Simulation summary

According to HSE, SiMnSe4 (C2/m) (-1% biaxial strain parallel to (100)) has a calculated energy gap of 0.0 eV. According to PBEsol+SOC, NaHf2Cl6 (P-31m) has a calculated energy gap of 0.0 eV. According to r²SCAN, chalcopyrite CuGaS2 (remark: doubtful: two programs disagree under PBEsol) has a calculated energy gap of 1.3 eV. In the lab, it shows a band gap of 2.53 eV (with an exciton binding energy of 29 meV added, extrapolated to 0 K, by photoluminescence, on a single crystal). According to HSE, YScGa6 (P4/mmm) has a calculated energy gap of 0.0 eV. At the r²SCAN level, Zr4Te5S (C2/m) (+3% biaxial strain parallel to (010)) shows a calculated energy gap of 0.0 eV. At the ωB97X level, BeCu2GeSe4 (I-4) shows a calculated energy gap of 5.9 eV. At the DFT-LDA level, HgAt2 (I-42d) shows a calculated energy gap of 0.6 eV. At the HLE17 level, PdCo3SiGe3 (Cm) (-2.4% biaxial strain in the (100) plane) shows a calculated energy gap of 0.0 eV. At the HSE level, NaCu2VSe4 (P-42m) shows a calculated energy gap of 1.7 eV. According to PBEsol+DMFT, Sn3VSe3Te5 (P3m1) has a calculated energy gap of 0.0 eV. According to PBE0, ZrGeO4 (Cmmm) has a calculated energy gap of 3.6 eV. According to r2SCAN+D4, PN2Cl5 (P1) has a calculated energy gap of 3.4 eV. At the revTPSS level, CrMn2Ni (Fm-3m) (remark: doubtful) shows a calculated energy gap of 0.0 eV. According to r2SCANh, CF2OS (P21/c) (-2.25% biaxial strain in the (010) plane) has a calculated energy gap of 4.6 eV. At the HSEsol+SOC level, Au8In2SnPbSb4 (Cmmm) (applied [100]–[010] shear of +1.5%) shows a calculated energy gap of 0.0 eV. At the HSE level, MgZrF6 (P4/mmm) (P4/mmm ordered phase, 33% dissimilar pairs) shows a calculated energy gap of 1.8 eV. According to rSCAN, WO2 (Fm-3m) has a calculated energy gap of 0.0 eV. At the HSE level, Cu2MoSe4 (I-42m) (applied [100]–[001] shear of +3.6%) shows a calculated energy gap of 1.5 eV. At the HSE12 level, zircon-type YbAsO4 (uniaxial [001] strain of -3%) (remark: 4f levels left out) shows a calculated energy gap of 6.7 eV. According to HSE, Sc6Ru4FeCo (P4/mmm) has a calculated energy gap of 0.0 eV. According to rVV10, C3H5N3O8 (Cmc21) (at 2 GPa) has a calculated energy gap of 3.4 eV. According to PBEsol+D3(BJ), LiCd2InTe4 (I-42m) has a calculated energy gap of 1.3 eV. According to r2SCAN+D4, CO2 (Pa-3) (at 2 GPa) has a calculated energy gap of 7.7 eV. At the evGW@r2SCAN level, CdF2 (Pnma) shows a calculated energy gap of 6.6 eV. Experimentally, CdF2 (Fm-3m) has a band gap of 7.8 eV (an indirect gap, at an unstated temperature). At the rev-vdW-DF2 level, TiZrPtS6 (P3m1) (pressurized to 2 GPa) shows a calculated energy gap of 0.0 eV. At the GGA-PBEsol level, Cs4AuH3 (Pmm2) shows a calculated energy gap of 1.3 eV. According to r2SCAN+D4+SOC, InGa3N3Sb (Cm) (in the InAl3N3Sb lattice) has a calculated energy gap of 0.0 eV. At the DSH level, NaRhS2 (R-3m) shows a calculated energy gap of 2.4 eV. At the DD-RSH-CAM level, HfGeO4 (Cmmm) shows a calculated energy gap of 4.6 eV. At the GW (G0W0@PBEsol) level, Sc5GaN6 (C2/m) shows a calculated energy gap of 1.4 eV. At the GGA-PBEsol level, V2TiSi2C5 (P3m1) (-0.5% biaxial strain in the (0001) plane) shows a calculated energy gap of 0.0 eV. According to HSE, MnTiH6 (R-3m) has a calculated energy gap of 0.0 eV.